Computed values

- BiSbSe₂Te (R3m, no. 160), 2D slab, 3 monolayers: PBE+D3(BJ) calculated minimum vertical band gap 0.476 eV; vs experiment: bulk BiSbSe2Te (alloy, R-3m): band gap = 0.16 eV (300 K, onset of infrared transmittance)
- magnesium metavanadate (C2/m, no. 12): BLYP calculated minimum vertical band gap 2.722 eV
- Ge2STe (Cm), (010) surface, 8.0 Å film: HSE06@PBE calculated minimum vertical band gap 1.309 eV
- Sb2SeTe2 (Pm), (010) surface, 14.7 Å film: rSCAN calculated minimum vertical band gap 0.550 eV; vs experiment: bulk Sb2SeTe2 (alloy, R-3m): band gap = 0.38 eV (4.2 K, infrared transmission)
- Cd₃SeTe₂ (P3m1, no. 156): LDA calculated minimum vertical band gap 0.194 eV
- rock-salt strontium monotelluride (Fm3̄m, no. 225): HSE06@PBE calculated minimum vertical band gap 3.232 eV; vs experiment: smallest direct gap = 3.6 eV (optical spectroscopy)
- tin(II) oxide (Pmn2₁, no. 31), 2D slab, 1 ML: GLLB-SC calculated minimum vertical band gap 4.535 eV; vs experiment: bulk SnO (P4/nmm): smallest direct gap = 2.27 eV
- Si2GeSn (R3m), (11-20) surface, 4.1 Å film, hydrogen-capped: HSE06 calculated minimum vertical band gap 2.742 eV
- Li₂NbBiO₆(112̄0) (R3̄, no. 148), film thickness 10.4 Å: HSE03 calculated minimum vertical band gap 2.098 eV
- tellurium, film, in (101̄1) orientation,, t ≈ 10 Å, outermost Te atoms replaced with Se: HSE06+D3(BJ) (remark: doubtful: the step to a band edge, which was taken from another method's bands, may not hold here) calculated minimum vertical band gap 0.628 eV
- zinc-blende AlP (F-43m), (110) surface, 13.6 Å film: HSE06@PBE calculated minimum vertical band gap 2.187 eV; vs experiment: bulk AlP (zincblende, F-43m): smallest direct gap = 3.62 eV (300 K, excitonic gap, photoluminescence)
- zinc telluride(101̄0) (P6₃mc, no. 186), film thickness 3.7 Å: HSE06@PBE calculated minimum vertical band gap 2.867 eV; vs experiment: bulk ZnTe (F-43m): band gap = 2.39 eV (2 K)
- hexagonal zinc monoselenide(112̄0), film thickness 7.9 Å: HSE06@PBE calculated minimum vertical band gap 3.178 eV; vs experiment: bulk ZnSe (wurtzite, P63mc): band gap = 2.8 eV (300 K, direct)
- gallium monoarsenide(110), film thickness 12.2 Å: HSE06@PBE calculated minimum vertical band gap 1.408 eV; vs experiment: bulk GaAs (cubic, F-43m): band gap = 1.42 eV (direct)
- SnPtS₄ (P2/m, no. 10): GLLB-SC calculated minimum vertical band gap 1.498 eV
- PbSnSSe(112̄0) (R3m, no. 160), film thickness 4.3 Å: HSE06 calculated minimum vertical band gap 2.118 eV